Computed values

monoclinic CdZn₃S₂SeTe [Cm]; DFT-r2SCAN; volume per atom 23.9 A^3/atom
Fe7Pd [Im-3m]; DFT-PBE; volume per atom 12.3 A^3/atom
tetragonal GaBi (gallium bismide) [P4/nmm]; DFT-PBEsol; volume per atom 25.7 A^3/atom
orthorhombic AlIn₂As₂Sb [Imm2]; DFT-r2SCAN; volume per atom 28.7 A^3/atom
beta-gallium monosulfide; MACE-MPA-0+D3(BJ) (machine-learned potential); volume per atom 22.1 A^3/atom [experimental value: volume 21.57 Å³/atom (diffraction)]
orthorhombic In₄N₃Sb [Pmm2]; DFT-PBE; volume per atom 19.6 A^3/atom
Sn2SSe3 [Pm]; PET-MAD-S 1.6+D3(BJ) (machine-learned potential); volume per atom 25.3 A^3/atom
tetragonal thallium indium telluride; DFT-PBE; volume per atom 34.3 A^3/atom [experimental value: volume 32.28 Å³/atom (diffraction)]